Calculated properties

rhombohedral PdAu (101̄0) [R3̄m], 6.5 Å film by revPBE -> N(E) within ~0.2 eV of EF 0.855 states/eV per atom
NbSe2, neutral Se vacancy in a sheet, 36-atom cell by GGA-PBE (remark: doubtful) -> vacuum work function 5.01 eV
rhombohedral In₂PAs (112̄0) [R3m], 6.4 Å film by PBE+D4 -> electron affinity χ 4.37 eV
hexagonal WSeTe [P6₃mc], two-dimensional (2D) nanosheet, 2 layers by r2SCAN+D3(BJ) (remark: doubtful) -> harmonic average of the effective mass of holes over crystal directions 0.522 m_e
Sn2Si3Ge5 [Cm] by HSE -> calculated widest band gap in the vicinity of the Fermi level 0.997 eV, calculated HOMO-LUMO gap 0.997 eV
tetragonal RuCoAl₂ [P4/mmm] by MACE-MPA-0 (machine-learned potential) -> lowest zone-centre optic mode frequency (negative when imaginary) 165.1 cm⁻¹
rhombohedral PdCrO₂ [R3̄m], neutral palladium-site vacancy (V_Pd), 28-atom cell, from the pure elements by GGA-PBE (remark: not the ground state) -> formation energy 0.83 eV
t-ZrO₂ (100), 9.0 Å film by HSE06@PBE -> calculated bandgap energy 4.89 eV; vs observed: bulk ZrO2 (tetragonal, P42/nmc): band gap = 5.8 eV
Zn4Te2SeS [P-42m], neutral S-on-Se antisite, 32-atom cell, from the pure elements by GGA-PBEsol -> formation energy -0.15 eV
orthorhombic LaTiSi₂ [Pmn2₁] by GGA-PBEsol -> unit cell dimension a 3.725 angstrom, unit-cell parameter b 7.711 angstrom, length of lattice vector c 5.343 angstrom, ρ_calc 5.258 g cm⁻³, average nearest-neighbor distance ⟨dNN⟩ 2.612 angstrom, min. internuclear distance 2.448 angstrom
GaAlPSb [R3m], C substituting for P, 1 in 7 by MACE-MPA-0 (machine-learned potential) -> energy of substitution 2.52 eV
BiSbSe₃, two-dimensional (2D) nanosheet by GGA-PBEsol -> unit cell dimension a 4.045 angstrom, unit-cell parameter b 7.028 angstrom, distance between the outermost atomic planes 6.927 angstrom
beta-Si₃N₄, neutral hydrogen in an interstitial position (Hᵢ), 28-atom cell, Si-rich by MACE-MPA-0 (machine-learned potential) -> formation energy 0.46 eV
triclinic In₄Ga₂P₃As₃ [P1], neutral arsenic on the gallium site (As_Ga) (next to 1 As and 3 P), 24-atom cell, from the pure elements by SevenNet-l3i5+D3(BJ) (machine-learned potential) -> formation energy 1.59 eV
Hf2ZrSe3Te3, sheet by GGA-PBEsol -> N(E) within ~0.4 eV of EF 0.216 states/eV per atom
hexagonal NbZrN₂ [P6̄m2] by r²SCAN -> N(E) within ~0.2 eV of EF 0.373 states/eV per atom, Fermi velocity averaged over the Fermi surface 4.318 10⁵ m/s
LaCu2Sn2 [P4/nmm], (100) surface, 4.5 Å film by GGA-PBEsol -> vacuum work function 4.10 eV
tetragonal NaNbO₃ [P4/mbm] by GGA-PBEsol -> average volume per atom 11.9 Å³/atom; vs observed: NaNbO3 (Pbcm): volume = 11.88 Å³/atom (diffraction)
TiSi [Cmmm], (100) surface, 3.6 Å film by GGA-PBEsol -> surface energy per unit area 1.78 J/m²
orthorhombic GaAl₂Sb₃ [Imm2] by GGA-PBEsol -> unit cell dimension a 4.355 angstrom, unit-cell parameter b 13.05 angstrom, length of lattice vector c 6.143 angstrom, ρ_calc 4.652 g cm⁻³, average nearest-neighbor distance ⟨dNN⟩ 2.656 angstrom, min. internuclear distance 2.649 angstrom
WMo2S3Se3 [Cm], sheet, 1 layer by PBE+D3(BJ) -> E_f -0.73 eV per atom
hexagonal VPBr [P6₃mc], two-dimensional (2D) nanosheet, 2 layers by PBE+D3(BJ) -> N(E) within ~0.2 eV of EF 0.862 states/eV per atom, spin polarisation of the electronic states near the Fermi level -24.75 %, maximum spin magnetic moment on a single atom 0.345 Bohr magnetons
orthorhombic TaMo₃S₈ [Pmm2] by r2SCAN+rVV10 -> N(E) within ~0.4 eV of EF 0.210 states/eV per atom
RuFe2Ni [P4/mmm] by PET-OMat-S (machine-learned potential) (remark: doubtful: it relaxed to a cell whose proportions differ from the given one's by over 8%) -> B0 163 GPa
hexagonal Ru₃Ga (0001) [P6₃/mmc], 8.7 Å film by DFT-LDA -> N(E) within ~0.2 eV of EF 1.417 states/eV per atom, maximum spin magnetic moment on a single atom 0.000 Bohr magnetons
rhombohedral KLi₃Nb₄O₁₂ [R3] by MACE-MPA-0 (machine-learned potential) -> E_f -2.59 eV per atom
hexagonal W₃AlC₂ [P6₃/mmc], indium on the aluminum site (In_Al), 25% In by r²SCAN -> N(E) within ~0.4 eV of EF 0.587 states/eV per atom
MgI₂, neutral magnesium-site vacancy (V_Mg) in a sheet, 36-atom cell by GGA-PBEsol -> calculated widest band gap in the vicinity of the Fermi level 3.469 eV, calculated HOMO-LUMO gap 0.000 eV
trigonal RhCo₂ [P3̄m1] by GGA-PBEsol -> N(E) within ~0.2 eV of EF 1.049 states/eV per atom, spin polarisation of the electronic states near the Fermi level -6.71 %, maximum spin magnetic moment on a single atom 1.706 Bohr magnetons
MgTlH3 [Pm-3m], Zn substituting for Tl, 1 in 8 by GGA-PBE -> unit cell dimension a 4.010 angstrom, average distance from the dopant site to its 12 nearest neighbors 2.796 angstrom
C11b Hf₂Cu, neutral hafnium on the copper site (Hf_Cu), 27-atom cell, Hf-rich by r²SCAN -> formation energy 2.27 eV
GaAs (110), 4.1 Å film by MS2 (remark: doubtful: it includes the strain energy of another functional's geometry) -> surface energy per unit area 0.57 J/m²; vs observed: surface energy = 0.87 J/m² ((110) face, fracture energy, fracture experiments)